First-principles data

NiAuSn₂ (10-10) surface (P-3m1), 10.8 Å thick film by RPBE → theoretical band gap 0.0 eV
dibismuth tritelluride (R-3m), 2D sheet, 2L by r2SCAN+D3(BJ) → theoretical band gap 0.8 eV [experiment: Bi2Te3 (rhombohedral tetradymite, R-3m): band gap 0.14 eV (film, 10 layers, 300 K, ARPES)]
SnGePCl (Pmn21), sheet, 2 layers by HSE06@PBE → theoretical band gap 1.4 eV
ordered Sn₀.₅Ge₀.₅O₂ (010) surface (P2₁/c), 9.4 Å thick film by DFT (PBE) → theoretical band gap 1.5 eV
indium pyrosilicate (110) surface (C2/m), 10.5 Å thick film by HSE06@PBE → theoretical band gap 3.9 eV
α-Ti (P63/mmc), (0001) surface, 11.6 Å film by DFT (PBEsol) → theoretical band gap 0.0 eV [experiment: bulk Ti (P63/mmc): band gap 0 eV (a metal, no gap)]
Mg2ZnO3 (Immm) by HSE06@PBE → theoretical band gap 4.8 eV
LuFeAlO₄ (Cm) by DFT (PBE) → theoretical band gap 0.0 eV